Calculations on the (0 0 1) Ti3CN2 surface (Immm) (slab thickness = 4.5 Å) with r2SCAN meta-GGA (remark: doubtful: it includes the strain energy of another functional's geometry) yield a surface energy γ of 3.04 J m-2. Calculations on H_i⁰ in Al2CTe (R3m) (pure-element reservoirs, 28-atom supercell) with vdW-DF (remark: doubtful: it includes the strain energy of another functional's geometry) yield a defect formation energy of 0.46 eV. With LDA (VWN), we obtain for a sheet of TaMoS4 (Pmmn) (2 layers) a density of states within about 0.2 eV of the Fermi energy of 0.453 states/eV per atom. With SevenNet-l3i5 (machine-learned potential), we obtain for the (100) surface of TiO2(B) (C2/m) (17.6 Å film) a surface energy γ of 0.73 J m-2. In the lab, TiO2 (rutile, P42/mnm) shows a mean surface energy of 2.2 J/m² (calorimetry). With DFT (PBE), we obtain for the (11-20) surface of PdAgCuIn (P3m1) (7.6 Å film) a surface energy γ of 0.64 J m-2. Calculations on ScAlO3 (scandium aluminate) (R3c) with DFT (PBEsol) yield an ε_s of 15.3. Calculations on W_Mo⁰ in WMoSe4 (P-6m2) (supercell size: 24 atoms) with HSE06@PBE yield a theoretical maximum bandgap in the neighbourhood of the Fermi energy of 1.263 eV and a theoretical E_gap (HOMO-LUMO) of 1.263 eV. When Mo0.5W0.5Se2 (monolayer, P63/mmc) is measured, the optical gap is 1.65 eV (monolayer, 12 K, photoluminescence). Calculations on HfWN2 (P-6) with PET-MAD-S 1.6 (machine-learned potential) yield a ΔE_f of -1.07 eV atom⁻¹. Calculations on Mn_Si in Ge2Si (Cm) (1 of 10 replaced) with DFT-LDA yield a total spin moment per cell of 3 μB and a maximum local spin moment of 3.617 μB. Calculations on the (1 0 0) SiGe surface (C2/m) (hydrogen-terminated film, 12.8 Å thick) with r2SCAN meta-GGA yield an IP of 4.68 eV. Calculations on V_Ba⁰ in β-BaFe2S4 (supercell size: 28 atoms) with DFT (PBE) yield a mean radial shift ⟨Δr⟩ of the defect's first neighbours (negative if inward) of 0.002 Å and a maximum host-atom displacement of 0.049 Å. With PET-OMAD-S (machine-learned potential), we obtain for the (0 1 0) TiMoAl6 surface (C2/m) (slab thickness = 7.6 Å) a surface energy γ of 1.89 J m-2. Calculations on the (0 1 0) TiTaSi4 surface (Amm2) (slab thickness = 7.1 Å) with AM05 (remark: doubtful: it includes the strain energy of another functional's geometry) yield a surface energy γ of 2.10 J m-2. With DFT-LDA, we obtain for IrPtGe2 (Pmc21) (remark: doubtful: it includes the strain energy of another functional's geometry) a ΔE_f of -0.46 eV atom⁻¹. Calculations on the (0001) corundum-type indium oxide surface (R-3c) (slab thickness = 7.2 Å) with HSE06@PBE yield a theoretical E_g^dir of 3.153 eV. In the lab, bulk In2O3 (Ia-3) shows an optical gap of 3.7 eV. Calculations on Sc_Ti (site 2 of 2) in MgMnTi2O6 (R3) (1 of 8 replaced) with DFT (PBE) yield a unit-cell parameter a of 5.138 Å, a length of lattice vector c of 14.08 Å, a mean dopant–neighbour distance over the 6 closest atoms of 2.118 Å and a per-atom volume change ΔV/V_0 of 0.049 %.